First-principles data

Mg2CdZnS4 (magnesium cadmium zinc sulfide) (I-42m); r2SCAN+rVV10; ΔHf -1.3 eV per atom
Pd3Pb2P (palladium lead phosphide) (Cmc2_1); r2SCAN; ΔHf -0.4 eV per atom
LaNb3O9 (C2/m); r2SCAN; ΔHf -3.1 eV per atom
Sr7PbBi2O2 (strontium lead bismuth oxide) (I4/mmm); r2SCAN+rVV10; ΔHf -1.7 eV per atom
bcc Au; r2SCAN; ΔHf 0.0 eV per atom
TaSb2 (tantalum antimonide) (C2/m); r2SCAN; ΔHf -0.2 eV per atom
V6GeSi (Pm-3); PBEsol; ΔHf -0.5 eV per atom
HfSiO4 (F-43m); r2SCAN; ΔHf -3.2 eV per atom; vs expt.: HfSiO4 (I41/amd): formation enthalpy = -2050 kJ/mol (powder, 298 K, drop solution calorimetry)
BaV8O21 (barium vanadium oxide) (P-1); HSE06; ΔHf -2.4 eV per atom
Hf4TiN5 (hafnium titanium nitride) (R-3m); r2SCAN; ΔHf -1.9 eV per atom
AgCd2GaS4 (silver cadmium gallium sulfide) (I-42m); r2SCAN; ΔHf -0.7 eV per atom
Tl4GeI6 (P4/mnc); r2SCAN+rVV10; ΔHf -0.6 eV per atom
LiSnBr3 (R3c); r2SCAN+rVV10; ΔHf -1.2 eV per atom
U2CoGe2 (C2/m); r2SCAN; ΔHf -0.4 eV per atom
LiCu3S3 (lithium copper sulfide) (R-3); r2SCAN; ΔHf -0.5 eV per atom
Li3SmCl6 (lithium samarium chloride) (R3); r2SCAN+rVV10; ΔHf -2.3 eV per atom
Sc2AsS (P6_3/mmc); r2SCAN; ΔHf -1.8 eV per atom
TaV2C (P63/mmc); r2SCAN; ΔHf -0.3 eV per atom
Cu2GeTe2S (Imm2); r2SCAN; ΔHf -0.2 eV per atom
Ag8Bi7GaF32 (silver bismuth gallium fluoride) (C2/m); r2SCAN0; ΔHf -2.2 eV per atom
Ca2PtRhO6 (calcium platinum rhodium oxide) (P2_1/c); r2SCAN; ΔHf -1.8 eV per atom
GaSiO3 (P1); r2SCAN+rVV10; ΔHf -2.4 eV per atom
NaCaAsO4 (Cmcm); r2SCAN; ΔHf -2.3 eV per atom
ScBr3 (P63/mmc); r2SCAN+rVV10; ΔHf -1.8 eV per atom; vs expt.: ScBr3 (R-3): formation enthalpy = -743.1 kJ/mol (298 K)
Li2TeCl6 (P-31m); r2SCAN+rVV10; ΔHf -1.4 eV per atom
Bi2ZrO5 (bismuth zirconium oxide) (Pnma); r2SCAN; ΔHf -2.2 eV per atom
Sc4ZrN4 (scandium zirconium nitride) (I4/m); r2SCAN; ΔHf -1.9 eV per atom
Mg2NCl (R-3m); r2SCAN+rVV10; ΔHf -1.4 eV per atom
Ca-Pd-Au compound Ca2Pd3Au4 (Fmmm); r2SCAN; ΔHf -0.6 eV per atom
CrTaO4 (chromium tantalum oxide) (I4_1md); r2SCAN; ΔHf -2.8 eV per atom
NaGaTe2 (sodium gallium telluride) (I-42d); r2SCAN; ΔHf -0.7 eV per atom
Nb4AlC3 MAX phase, no spin; r2SCAN; ΔHf -0.7 eV per atom